First-principles data

DFT-HSE06 gives F substituting for Cl in a sheet of ZrSe2Cl2 (25% F) (remark: doubtful) an ionization potential (IP) of 6.37 eV.
DFT (LDA) predicts that Cu₂AlBS₄(100) surface (I-4) (d_slab = 7.6 Å) has an ionization potential (IP) of 5.68 eV.
DFT (LDA) gives RbMgBi(100) surface (P4/nmm) (d_slab = 7.4 Å) an ionization potential (IP) of 3.63 eV.
r2SCAN+D3(BJ)-ATM predicts that Cs₃H₂F(001) surface (Immm) (d_slab = 13.0 Å) has an ionization potential (IP) of 3.10 eV.
DFT-PBEsol predicts that HoCuS₂(100) surface (Pnma) (d_slab = 6.7 Å) (remark: not the ground state) has an ionization potential (IP) of 5.31 eV.
DFT-HSE06 predicts that the (100) surface of Na2HgSnSe4 (I-4) (6.7 Å film) has an ionization potential (IP) of 6.48 eV.
HISS+SOC gives Sr₂OTe(110) surface (Cmcm) (d_slab = 4.1 Å) an ionization potential (IP) of 4.51 eV.
DFT-r2SCAN gives a two-dimensional (2D) nanosheet of PtSnMoS₆ (P312) (thickness of 2 layers) (remark: doubtful: the cells may differ in a second way, such as a distortion that only some of them made, so their differences needn't come from the stated change) an ionization potential (IP) of 5.84 eV.
optB88-vdW predicts that SrCa₂Te₃(010) surface (Immm) (d_slab = 6.4 Å) has an ionization potential (IP) of 4.94 eV.
DFT-r2SCAN gives a neutral silicon vacancy (V_Si) (site 3 of 3) in a sheet of silicon arsenide (36-site supercell) an ionization potential (IP) of 5.27 eV.
DFT-PBEsol predicts that KNaPH(11-20) surface (P3m1) (d_slab = 9.9 Å) has an ionization potential (IP) of 3.04 eV.
r2SCAN+D4+SOC gives CaBiO₂Cl(010) surface (P2₁/m) (d_slab = 8.2 Å) an ionization potential (IP) of 6.10 eV.
DFT-PBEsol predicts that strontium orthogermanate(110) surface (P2₁/m) (d_slab = 7.9 Å) has an ionization potential (IP) of 4.09 eV.
mTASK predicts that Y₂BiSbO₈(010) surface (Cmmm) (d_slab = 3.6 Å) has an ionization potential (IP) of 5.87 eV.
HSE12s gives a two-dimensional (2D) nanosheet of ordered WSe₀.₅Te₁.₅ (Pmc2₁) (thickness of 2 layers) (remark: doubtful) an ionization potential (IP) of 4.64 eV.
DFT-HSE06 predicts that a substitutional bromine impurity at the selenium site (Br_Se) in a sheet of nickel diselenide (Br doping level: 5.56%) has an ionization potential (IP) of 5.51 eV.
HSE12+SOC predicts that a two-dimensional (2D) nanosheet of SnPt₃S₄Se₄ (Cm) (1 ML) (remark: doubtful) has an ionization potential (IP) of 6.58 eV.
DFT-PBEsol predicts that thallium chloroplatinate(111) surface (Fm-3m) (d_slab = 5.6 Å) has an ionization potential (IP) of 6.61 eV.
PBEsol+U+D3(BJ) predicts that α-sodium monouranate(100) surface (d_slab = 5.7 Å) has an ionization potential (IP) of 5.67 eV.
rev-vdW-DF2 gives a two-dimensional (2D) nanosheet of Sn₂PtS₆ (C2/m) (thickness of 2 layers) an ionization potential (IP) of 6.46 eV.
DFT-r2SCAN gives strontium tungstate(010) surface (Cmc2₁) (d_slab = 14.5 Å) an ionization potential (IP) of 6.87 eV.
DFT-PBEsol predicts that the (110) surface of Al2PSb (I-42d) (10.3 Å film) has an ionization potential (IP) of 5.27 eV.
DFT (LDA) predicts that ordered PbS₀.₄Se₀.₆(010) surface (Immm) (d_slab = 12.1 Å) has an ionization potential (IP) of 4.66 eV.
DFT-r2SCAN gives silver aluminum diselenide(101) surface (P4₂/m) (d_slab = 4.3 Å) an ionization potential (IP) of 5.77 eV.
DFT-PBEsol gives laurionite-type BaHOCl(010) surface (d_slab = 9.5 Å) an ionization potential (IP) of 5.70 eV.
DFT-r2SCAN gives CsClF₆(11-20) surface (R-3) (d_slab = 7.9 Å) an ionization potential (IP) of 8.14 eV.
DFT (LDA) predicts that a sheet of In2Ga2S3Se (Cm) (2 layers) (remark: doubtful) has an ionization potential (IP) of 6.08 eV.
In the lab, CuInS2 (I-42d) shows an ionisation energy of 5.05 eV. HSE03+SOC gives copper indium sulfide(100) surface (Pnma) (d_slab = 12.8 Å) an ionization potential (IP) of 6.33 eV.
rev-vdW-DF2 predicts that ordered AlAs₀.₄Sb₀.₆(010) surface (Cm) (d_slab = 8.4 Å) has an ionization potential (IP) of 5.22 eV.
In the lab, Cu2SnS3 (Cc) shows an ionisation energy of 5.18 eV (powder, photoemission yield spectroscopy). DFT-r2SCAN predicts that dicopper tin trisulfide(010) surface (Imm2) (d_slab = 5.7 Å) has an ionization potential (IP) of 5.23 eV.
rSCAN predicts that the (11-20) surface of Pb5STe4 (R-3m) (4.5 Å film) has an ionization potential (IP) of 4.94 eV.
HSEsol predicts that Be₂CdSe₃(010) surface (Fdd2) (d_slab = 17.4 Å) has an ionization potential (IP) of 6.26 eV.